First-principles data

Crystal  Symmetry  experiment  Method  Shear modulus of a randomly oriented polycrystal [GPa]  Polycrystalline elastic modulus E [GPa]  ν_iso  C11 [GPa]  C12 [GPa]  C13 [GPa]
monoclinic CaSi2O5  -  -  rVV10  64.7  172  0.326  249  84.9  87.3
half-Heusler ZrNiSn  F-43m  shear modulus = 85 GPa (half-Heusler, isotropic polycrystal, printed as c44, RUS), Young's modulus = 187.7 GPa (half-Heusler, polycrystal, RUS), Poisson's ratio = 0.262 (half-Heusler, polycrystal, PECS sintered)  OFR2  80.4  200  0.242  253  66.8  66.8
half-Heusler ZrCoSb  -  Young's modulus = 201 GPa  DFT-PBE  78.5  197  0.258  267  70.5  70.5
rock salt NaCl  Fm-3m  shear modulus = 15 GPa (300 K), Young's modulus = 40.1 GPa, Poisson's ratio = 0.25 (cubic, polycrystal, 293 K), C11 = 49.47 GPa (cubic, single crystal, 298 K), C12 = 12.7 GPa (single crystal, 298 K, adiabatic)  vdW-DF3-opt2  16.8  41.9  0.246  60.6  11.0  11.0